Simulation summary

crystal, symmetry, measured, theory, remark, bulk modulus B [GPa]
K3ZnF6, P-1, -, GGA-PBEsol, -, 35
TiHfSi, "P-62m, hexagonal", -, PET-OMat-S (machine-learned potential), -, 138
SnTiLu, "P4/nmm, tetragonal", -, MACE-MPA-0 (machine-learned potential), -, 75
AlAgPtRu, "F-43m, cubic", -, HSE, -, 198
Mg2Lu2Zr, I4/mmm, -, PET-OMAD-S (machine-learned potential), -, 47
HfAg3LiSe4, "P-43m, cubic", -, GGA-PBEsol, -, 35
FeCoB2, Imm2, -, r²SCAN, -, 272
Hf8AlPb3, P422, -, PET-OMat-S (machine-learned potential), -, 96
Zn2Fe2OS3, "C222, orthorhombic", -, GGA-PBEsol, -, 68
Li2GeSiS4, "Fmm2, orthorhombic", -, PET-OMat-S (machine-learned potential), -, 35
LuMn2Sb2, P-3m1, -, MACE-MPA-0 (machine-learned potential), -, 52
In5GaNP4As, R3, -, MACE-MPA-0+D3(BJ) (machine-learned potential), -, 76
PtCoCa8, "Fm-3m, cubic", -, HSE, -, 28
Cs2N3I, P4/mbm, -, PET-MAD-S 1.6 (machine-learned potential), -, 15
AuPd2Sc3, "P4/mmm, tetragonal", -, HSE, -, 116
Zn5Cd2BeS8, "R3m, rhombohedral", -, GGA-PBEsol, -, 74
AlY2ScN4, "P2/m, monoclinic", -, GGA-PBEsol, -, 189
SnCuRuMg, "F-43m, cubic", -, HSE03, -, 130
Sc4PAsBi2, "P2/m, monoclinic", -, GGA-PBEsol, -, 80
PdPtAl2, "P4/mmm, tetragonal", -, GGA-PBEsol, -, 185
NbV, "Fd-3m, cubic", "NbV (alloy, Im-3m): bulk modulus = 153.8 GPa (from elastic constants measured by in-situ neutron diffraction)", GGA-PBEsol, -, 184
Hg2Ge2N3As, "C2, monoclinic", -, PET-OMat-S (machine-learned potential), -, 51
InHfN2, "P4/mmm, tetragonal", -, PET-OMAD-S (machine-learned potential), -, 207
TiLa2CaO6, "R3, rhombohedral", -, r²SCAN, doubtful, 129